Simulation summary

Calculations on In32P31N in P-43m, no. 215 (compare: mixture) with DFT (PBEsol) yield a volume V from the PBE functional revised for solids (PBEsol) of 25.01 A^3/atom and a formation energy calculated with the PBEsol functional of -0.193 eV atom⁻¹.
With DFT (PBEsol), we obtain for Al2V5C3 in R-3m, no. 166 (compare: mixture) a volume V from the PBE functional revised for solids (PBEsol) of 11.10 A^3/atom and a formation energy calculated with the PBEsol functional of -0.585 eV atom⁻¹.
Calculations on SnZr8Si7 in P-1, no. 2 (compare: mixture) with DFT (PBEsol) yield a volume V from the PBE functional revised for solids (PBEsol) of 17.92 A^3/atom and a formation energy calculated with the PBEsol functional of -0.932 eV atom⁻¹.
Calculations on Nb2Cd2O7 in Fd-3m, no. 227 (compare: mixture) with DFT (PBEsol) yield a volume V from the PBE functional revised for solids (PBEsol) of 12.64 A^3/atom and a formation energy calculated with the PBEsol functional of -2.148 eV atom⁻¹. In the lab, Nb2Cd2O7 (Fd-3m) shows a volume of 12.67 Å³/atom (diffraction).